Calculated properties

According to r²SCAN+D3(BJ)-ATM, a (0001) film of Gd2O3 (about 12 Å thick, with Se for the outermost O) has an ionization potential of 6.64 eV.
According to PBEsol, N-phase sodium niobate(11-20) surface (8.2 Å film) has an ionization potential of 7.16 eV.
At the PBE level, wurtzite copper(I) chloride(10-10) surface (6.6 Å film) (remark: doubtful: the cells may differ in a second way, such as a distortion that only some of them made, so their differences needn't come from the stated change) shows an ionization potential of 5.19 eV.
At the PBEsol level, GeSiO4(110) surface (C222_1, #20) (5.0 Å film) shows an ionization potential of 8.46 eV.
At the PBE level, the (11-20) surface of TiBi2AlO6 (R-3) (5.5 Å film) shows an ionization potential of 3.55 eV.
At the HSE06@PBE level, wurtzite zinc selenide(10-10) surface (P6_3mc, #186) (6.9 Å film) shows an ionization potential of 6.37 eV. In experiments on ZnSe (F-43m), the ionisation energy is 6.7 eV (approximate).
At the TPSS level, the (100) surface of Sc5InN6 (C2/m) (14.3 Å film) shows an ionization potential of 3.32 eV.
According to r2SCAN, alpha-copper indium diselenide(110) surface (10.2 Å film) has an ionization potential of 5.14 eV. Experimentally, CuInSe2 (I-42d) has an ionisation energy of 5.65 eV (single crystal, (011) face, photoelectron spectroscopy).
At the r2SCAN level, BaCd2P2(11-20) surface (P-3m1, #164) (8.9 Å film) shows an ionization potential of 3.98 eV.
At the HSE06 level, a free-standing 2D crystal of CdMnCl4 (P2/m, #10) (1 layer) shows an ionization potential of 7.92 eV.
At the PBEsol0 level, SiGe(11-20) surface (P-6m2, #187) (11.7 Å film, hydrogen-capped) shows an ionization potential of 5.15 eV.
According to HSE06, Al2BAs3(11-20) surface (P3m1, #156) (7.7 Å film) has an ionization potential of 5.61 eV.
At the HSE06@PBE level, 2H-zinc sulfide(11-20) surface (7.7 Å film) shows an ionization potential of 7.05 eV. When ZnS (phase not stated) is measured, the ionisation energy is 7.5 eV.
At the r²SCAN+rVV10 level, the (11-20) surface of BiGaO3 (R3c) (11.0 Å film) shows an ionization potential of 6.73 eV.
According to PBE, the (100) surface of Sr2TiSnO6 (P4/mbm) (11.3 Å film) has an ionization potential of 6.19 eV.
At the PBEsol level, the (11-20) surface of MgZnS2 (R3m) (7.8 Å film) shows an ionization potential of 6.24 eV.